Computed values

Within HSE06, CaMg2Cu3As3 (space group Amm2, #38) is found to have a formation energy per atom of -0.60 eV per atom.

Within r2SCAN+U, with Eu³⁺ and U = 5 eV, RbEuHf2O6 (space group P-31m, #162) (U: 5, valence: 3) is found to have an uppermost filled 4f level position calculated with r2SCAN + Hubbard U of -2.7 eV and a lowest-lying empty 4f level position calculated with r2SCAN + Hubbard U of 2.9 eV.

BeO (space group F-43m) was studied in AFQMC on cohesion (with the RPA's size correction), where its AFQMC cohesive energy equals 6.15 eV per atom and its correlation share of E_coh equals 24 %. Measurements on BeO (P63mc) find a cohesive energy of 281 kcal/mol, or 6.093 eV per atom (atomization energy per formula unit).

Within HSE06, LuMg2TaO6 (space group Cm, #8) is found to have a mean atomic volume of 11.5 Å3/atom.

Within a test of r2SCAN+U's magnetic order (no splitting calculated), MnOsO4 (space group P2_1/c, #14) is found to have a mean altermagnetic spin-splitting energy calculated with the HSE06 hybrid functional of 0.000 eV.

Tl3MnBr5 (space group P6_3/mcm, #193) was studied in r2SCAN+U+rVV10, where its mean atomic volume equals 30.0 Å3/atom.

CsSnBrCl2 perovskite (space group P4/mmm, #123) was studied in r2SCAN+rVV10, where its formation energy per atom equals -1.58 eV per atom.

Within r2SCAN, CaMnGe (space group Amm2, #38) is found to have a mean atomic volume of 21.9 Å3/atom. Experimentally, CaMnGe (P4/nmm) has a volume of 21.68 Å³/atom (diffraction).

Within PBE, A15 Cr3Os is found to have a G-modulus of 110 GPa and a modulus of elasticity in tension of 293 GPa.

Within r2SCAN, Ni5PtZn2 (space group I4/mmm, #139) is found to have a magnetic moment of 0.35 μ_B/atom.

Na4Ca4Al7F33 (space group I4/mmm) was studied in r2SCAN, where its magnetic moment equals 0.00 μ_B/atom.

Within HSE06, strontium samarium oxide (SrSm2O4) (space group Pnma, #62) (remark: 4f levels left out) is found to have a theoretical energy gap of 5.00 eV.